In the lab, unstrained SiC (4H, P63mc) shows a band gap of 3.2 eV (298 K).
Q: What does PBE0@PBE give for 14H-SiC ((0001) in-plane biaxial strain of +1.6%)?
A: The computed band gap is 3.2 eV.

Q: What does LDA give for trigonal Cu<sub>3</sub>Zn<sub>3</sub>OS<sub>5</sub> in P3m1 (under 2 GPa)?
A: The computed band gap is 0.0 eV.

Task: estimate the HSEsol result for trigonal Al<sub>3</sub>P<sub>2</sub>Sb in P3m1.
Answer: computed band gap 0.8 eV

Experiment gives LiCaAlF6 (P-31c) a band gap of 12.65 eV (single crystal, synchrotron VUV reflection and luminescence excitation spectra).
Task: estimate the PBE result for LiCaAlF<sub>6</sub> (LiCAF).
Answer: computed band gap 7.6 eV